First-principles data

monoclinic HfSnSeS3 (C2/m) by r2SCAN+D3(BJ) => volume 23.8 Å³ per atom
monoclinic ordered SnSe0.5Te0.5 (C2/m) by DFT-LDA => volume 28.0 Å³ per atom
monoclinic ordered Al0.5In0.5N (Cm) by optB88-vdW => volume 13.1 Å³ per atom
monoclinic ordered Al0.5In0.5ScO3 (Cm) by GGA-PBE => volume 11.5 Å³ per atom
orthorhombic HfVN2 (Pmmn) by r²SCAN => volume 10.1 Å³ per atom
Sn3PbSe2S2 (P4/mmm) by PET-OMat-S (machine-learned potential) => volume 27.0 Å³ per atom
cubic VPtSi (F-43m) by GGA-PBEsol => volume 15.9 Å³ per atom
Ca2CuO3 (Immm) by MACE-MPA-0 (machine-learned potential) => volume 12.9 Å³ per atom [lab value: volume 12.56 Å³/atom (diffraction)]
CdSn3O4 (Amm2) by DFT-LDA => volume 16.6 Å³ per atom
trigonal YAl2Ge2 (P-3m1) by PET-OMat-S (machine-learned potential) => volume 21.1 Å³ per atom [lab value: volume 20.52 Å³/atom (diffraction)]
trigonal In3PAs2 (P3m1) by GGA-PBEsol => volume 27.1 Å³ per atom
monoclinic Ag2InSn (P2_1/m) by GGA-PBEsol => volume 20.9 Å³ per atom
Ge5C3 (P-43m) by PW91 => volume 15.1 Å³ per atom
rhombohedral ordered Hg0.5Zn0.5Se0.5S0.5 (R3m) by Stillinger-Weber (force field) => volume 23.8 Å³ per atom
monoclinic LiBO2 (P2_1/c) by SevenNet-l3i5 (machine-learned potential) => volume 10.0 Å³ per atom [lab value: volume 9.26 Å³/atom (diffraction)]
monoclinic Si4CGe3 (Cm) by PET-MAD-S 1.6 (machine-learned potential) => volume 18.0 Å³ per atom